We ran DFT (PBEsol) on the (100) surface plane of PdLaMgSi2 (space group I-4m2, no. 119) (10.4 Å thick) and found that its E_vac − E_F is 3.81 eV. When the (11-20) surface plane of Ca2NH (space group R-3m, no. 166) (7.1 Å thick) is calculated with r²SCAN+rVV10, the surface energy σ is 1.36 J/m^2. Measurements on bulk CdAg2GeS4 (Pna21) find a band gap of 2.32 eV (UV/vis/NIR diffuse reflectance). We ran HSE06 hybrid DFT on the (100) surface plane of CdAg2GeS4 (space group I-42m, no. 121) (13.9 Å thick) and found that its calculated direct band gap is 1.732 eV. We ran PBEsol+D3(BJ) on a sheet of Sn2Ge2S3Se5 (space group Pm) (2 layers) (remark: doubtful) and found that its ionization potential is 6.07 eV. When MoSi2-type Ti2Pd (space group I4/mmm) is calculated with optB88-vdW, the electronic density of states near the Fermi level (within about 0.4 eV) is 0.796 states/eV per atom. When In3AlAsSb3 (space group Cm, no. 8) is calculated with DFT (PBEsol), the polycrystalline longitudinal elastic wave velocity v_l is 3.849 km s⁻¹, the polycrystalline shear wave velocity is 2.098 km s⁻¹ and the elastic Debye temperature θ_D is 220.6 K. We ran MACE-MPA-0 (machine-learned potential) on a neutral cesium-site vacancy (VCs) in CaCs2Se2 (space group C2/c, no. 15) (pure-element reservoirs, 30-atom supercell) and found that its formation energy E_f is 1.39 eV. We ran r²SCAN+D3(BJ)-ATM on the (11-20) surface plane of CuS2 (space group R-3m, no. 166) (12.7 Å thick) and found that its electronic density of states near the Fermi level (within about 0.2 eV) is 0.452 states/eV per atom. We ran HSE06 hybrid DFT on a neutral scandium-site vacancy (VSc) (13-fold site) in ZnSc3N (space group Imma, no. 74) (pure-element reservoirs, 30-atom supercell) (remark: doubtful: it includes the strain energy of another functional's geometry) and found that its formation energy E_f is 3.07 eV. When the (101) surface of U2N2Te (space group I4/mmm) (11.0 Å film) is calculated with PBEsol+D3(BJ)-ATM, the surface energy σ is 1.88 J/m^2. We ran r²SCAN+SOC on Ti5NbTa2C6 (space group Amm2) (remark: doubtful: it includes the strain energy of another functional's geometry) and found that its formation energy is -0.88 eV per atom. When vanadium replacing tantalum (next to 2 Mo, 2 Ta and 4 W) in Mo2W3Ta3 (space group Amm2, no. 38) (substituted fraction x = 1/12) is calculated with r²SCAN+SOC, the electronic density of states near the Fermi level (within about 0.4 eV) is 0.582 states/eV per atom. When the (11-20) surface of MgScCu2Ga2 (space group P-3m1) (6.4 Å film) is calculated with r2SCAN meta-GGA, the E_vac − E_F is 4.39 eV. When In2Pd4Ca (space group P4_2/mnm, no. 136) is calculated with r2SCAN meta-GGA, the cell volume per atom is 19.3 A^3/atom. In experiments on Ta (Im-3m), the work function is 4.19 eV (thermionic emitter). We ran HSE06 hybrid DFT on the (0001) surface plane of Ta (space group P6_3/mmc, no. 194) (9.3 Å thick) and found that its E_vac − E_F is 3.18 eV. When the (100) surface plane of Ir2TbB2 (space group Fddd, no. 70) (4.4 Å thick) is calculated with DFT (PBEsol), the surface energy σ is 2.06 J/m^2. When phosphorus replacing oxygen (PO) in MoO2 (space group Fm-3m, no. 225) (substituted fraction x = 1/32) is calculated with r²SCAN-L (remark: doubtful: it includes the strain energy of another functional's geometry), the energy of substitution is 6.75 eV. We ran HSE12 on the (0001) surface plane of Rh3V (space group P6_3/mmc, no. 194) (12.8 Å thick) and found that its electronic density of states near the Fermi level (within about 0.2 eV) is 0.582 states/eV per atom. When lanthanum replacing barium (LaBa) (site 2 of 2) in NiBa2P (space group R3m, no. 160) (substituted fraction x = 1/14) is calculated with DFT (PBEsol), the electronic density of states near the Fermi level (within about 0.4 eV) is 0.691 states/eV per atom. We ran DFT (PBEsol) on an isolated sheet of TiHfS2Se2 and found that its E_vac − E_F is 5.41 eV. When the (100) surface of Cr8N (space group P42/mnm) (8.2 Å film) is calculated with HSE12, the electronic density of states near the Fermi level (within about 0.2 eV) is 0.449 states/eV per atom. When iodine replacing tellurium (ITe) (5-fold site) in La4Te7 (space group Cmm2, no. 35) (substituted fraction x = 1/21) is calculated with DFT (PBEsol) (remark: doubtful), the energy of substitution is -0.08 eV. When the (001) surface of NpS (space group Fm-3m) (5.4 Å film) is calculated with PBEsol+D4, the surface energy σ is 1.52 J/m^2. When the (100) surface plane of CaNaClBr2 (space group Cmcm, no. 63) (8.2 Å thick) is calculated with SCAN+rVV10, the electron affinity (EA) is 2.33 eV.